{"formula": "TiAu6Al6", "sg": "Immm", "xc": "r²SCAN", "cell volume per atom [Å^3/atom]": 17.4}
{"formula": "Ta2FeSi2", "sg": "P4/mbm", "case": "at 8 GPa", "xc": "mBEEF", "cell volume per atom [Å^3/atom]": 13.3}
{"formula": "C20H14MnO10", "sg": "P-1", "xc": "r2SCAN+rVV10", "cell volume per atom [Å^3/atom]": 9.3, "experimental value": "volume 9.92 Å³/atom (293 K, diffraction)"}
{"formula": "Al3 As1 In2 Sb4", "sg": "R3m", "xc": "GGA-PBEsol", "cell volume per atom [Å^3/atom]": 30.0}
{"formula": "Al5 Co2 Mn1", "sg": "I4/mmm", "xc": "MACE-MPA-0 (machine-learned potential)", "cell volume per atom [Å^3/atom]": 13.0}
{"formula": "Ni1 Pt3 Zn1", "sg": "Cmcm", "case": "AFM, alternating (001) planes", "xc": "r²SCAN", "cell volume per atom [Å^3/atom]": 14.0}
{"formula": "BeCu2GeS4", "sg": "I-4", "case": "-1.5% biaxial strain in the (001) plane", "xc": "r²SCAN", "cell volume per atom [Å^3/atom]": 16.9}
{"formula": "Cd2Hg3S2Se3", "sg": "Cm", "case": "-2.4% biaxial strain in the (100) plane", "xc": "r²SCAN", "cell volume per atom [Å^3/atom]": 27.3}
{"formula": "Co8 Rh3", "sg": "C2/m", "xc": "GGA-PBEsol", "cell volume per atom [Å^3/atom]": 11.4}
{"formula": "MgZn2InGaO6", "sg": "Pm", "case": "+1% biaxial strain in the (001) plane", "xc": "GGA-PBEsol", "cell volume per atom [Å^3/atom]": 12.0}
{"formula": "TaCu5", "sg": "P-62m", "xc": "PET-OMat-S (machine-learned potential)", "cell volume per atom [Å^3/atom]": 12.9}
{"formula": "K3 Nb1 O2 S1 Se1", "sg": "Cmm2", "xc": "HSE", "cell volume per atom [Å^3/atom]": 29.1}
{"formula": "Co1 Pd5", "sg": "R32", "case": "at 3 GPa", "xc": "PET-OMat-S (machine-learned potential)", "cell volume per atom [Å^3/atom]": 14.5}
{"formula": "Sc2RuNi", "sg": "P4/mmm", "xc": "BEEF-vdW", "cell volume per atom [Å^3/atom]": 16.3}
{"formula": "Nb1 Ta2 W8", "sg": "C2/m", "case": "at 6 GPa", "xc": "MACE-MPA-0 (machine-learned potential)", "cell volume per atom [Å^3/atom]": 16.3}
{"formula": "As2 Be4 P1 Rb1", "sg": "C2/m", "xc": "SevenNet-0 (machine-learned potential)", "cell volume per atom [Å^3/atom]": 17.5}